Computed values

PBE gives ordered Mg0.5Zn0.5Se (P-4m2, no. 115) ((100) biaxial strain, ε = -0.5%) (remark: without LO-TO splitting) a highest-frequency Γ mode without LO–TO splitting of 295 cm⁻¹.

PET-MAD-S 1.6 (machine-learned potential) gives HfS2 (P21/c, no. 14) (remark: without LO-TO splitting) a highest-frequency Γ mode without LO–TO splitting of 414 cm⁻¹. Experimentally, HfS2 (P-3m1) has a highest zone-centre phonon of 336 cm⁻¹ (single crystal, Raman scattering).

LDA gives Te-I (remark: without LO-TO splitting) a highest-frequency Γ mode without LO–TO splitting of 124 cm⁻¹. In experiments on Te (P3121), the highest zone-centre phonon is 142 cm⁻¹ (crystalline tellurium, Raman scattering).

rigid-ion Morse (force field) gives a two-dimensional (2D) nanosheet of NiO (+1% in-plane biaxial strain) (remark: without LO-TO splitting) a highest-frequency Γ mode without LO–TO splitting of 503 cm⁻¹.

PET-MAD-S 1.6 (machine-learned potential) gives PtRhNb6 (P4/mmm, no. 123) (remark: without LO-TO splitting) a highest-frequency Γ mode without LO–TO splitting of 235 cm⁻¹.

PBEsol gives a sheet of Al2TeSe (remark: without LO-TO splitting) a highest-frequency Γ mode without LO–TO splitting of 441 cm⁻¹.

PET-MAD-S 1.6+D3(BJ) (machine-learned potential) gives GeS2 (P42/nmc) (remark: without LO-TO splitting) a highest-frequency Γ mode without LO–TO splitting of 455 cm⁻¹.

PBEsol predicts that Nb2CN (P4/mmm, no. 123) (remark: without LO-TO splitting) has a highest-frequency Γ mode without LO–TO splitting of 556 cm⁻¹.